First-principles data

We ran r2SCAN+rVV10 on KAu₃Tl₂As₂ [No. 166] and found that its volume is 25.7 A^3/atom.

When Na₄AuGa [No. 140] is calculated with r2SCAN+rVV10, the volume is 25.4 A^3/atom.

When Li₂CrMn₃As₃ [No. 12] is calculated with DFT (r2SCAN), the volume is 18.0 A^3/atom.

When (H₃PO)(PI₃) [No. 1] is calculated with vdW-DF2, the volume is 26.3 A^3/atom.

When LaCoAsH [P4/nmm] is calculated with DFT (r2SCAN), the volume is 16.1 A^3/atom.

When potassium gallium sulfate [No. 147] is calculated with hybrid DFT (HSE06), the volume is 13.6 A^3/atom.

When Ti2SBr2 [C2/m] is calculated with DFT (r2SCAN), the volume is 22.1 A^3/atom.

When RbAlSb₂ [No. 9] is calculated with r2SCAN+rVV10, the volume is 35.3 A^3/atom.

We ran DFT (r2SCAN) on PrPt₃In₅ [No. 38] and found that its volume is 21.5 A^3/atom.

In experiments on CaZnSn (P63mc), the volume is 23.86 Å³/atom (diffraction). When CaZnSn [No. 187] is calculated with DFT (r2SCAN), the volume is 25.4 A^3/atom.

In the lab, CrO3 (Ama2) shows a volume of 14.71 Å³/atom (diffraction). When CrO3 [Ama2] is calculated with DFT (r2SCAN), the volume is 14.7 A^3/atom.

When Rb₂CuInBr₆ [No. 148] is calculated with r2SCAN+rVV10, the volume is 29.7 A^3/atom.

When TlMgVO₄ [No. 146] is calculated with DFT (r2SCAN), the volume is 18.0 A^3/atom.

When NaLiB₂O₄ [No. 14] is calculated with DFT (r2SCAN), the volume is 9.8 A^3/atom.

We ran DFT (r2SCAN) on KNaRh4As4 [P4/mmm] and found that its volume is 20.4 A^3/atom.

We ran DFT (r2SCAN) on Sc2Ni2Hg [Cmmm] and found that its volume is 17.0 A^3/atom.

When cesium lithium tungstate [No. 8] is calculated with DFT (r2SCAN), the volume is 20.6 A^3/atom.

We ran DFT (r2SCAN) on SrBiCuS₃ [No. 129] and found that its volume is 23.0 A^3/atom.

As measured, NaFeF3 (Cmcm) has a volume of 11.95 Å³/atom (300 K, diffraction). When sodium iron trifluoride [No. 148] is calculated with DFT (r2SCAN), the volume is 12.7 A^3/atom.

In experiments on LiInI4 (P21/c), the volume is 40.04 Å³/atom (diffraction). We ran DFT-PBE on lithium tetraiodoindate [No. 5] and found that its volume is 69.2 A^3/atom.

When Sr₂MgMn₂P₂O₂ [No. 139] is calculated with DFT (r2SCAN), the volume is 16.8 A^3/atom.

When Li₂Ba₂YN₃ [No. 156] is calculated with rev-vdW-DF2, the volume is 18.1 A^3/atom.

We ran DFT (r2SCAN) on BaPtP [P213] and found that its volume is 23.6 A^3/atom.

When LaRuAgP₂ [No. 129] (treated as non-magnetic) is calculated with DFT (r2SCAN), the volume is 18.7 A^3/atom.

When NiFeO(PO4) (Pnma) is measured, the volume is 10.75 Å³/atom (diffraction). When NiFeO(PO₄) [No. 15] is calculated with r2SCAN+U, the volume is 10.9 A^3/atom.

We ran DFT-PBE on Na2CaCd3 [P63/mmc] and found that its volume is 29.1 A^3/atom.

We ran DFT (r2SCAN) on BaSrB₂O₅ [No. 2] and found that its volume is 14.7 A^3/atom.

When Gd₅CuSb₃ [No. 193] is calculated with DFT-PBE, the volume is 26.5 A^3/atom.

When CdFeO₃ [No. 146] is calculated with DFT (r2SCAN), the volume is 11.3 A^3/atom.

We ran r2SCAN+rVV10 on Cu(OCN)₂ [No. 12] and found that its volume is 12.1 A^3/atom.

When BaPd₅Ge₃ [No. 63] (treated as non-magnetic) is calculated with DFT (r2SCAN), the volume is 18.8 A^3/atom.

When RuOF₂ [No. 6] is calculated with r2SCAN+rVV10, the volume is 12.1 A^3/atom.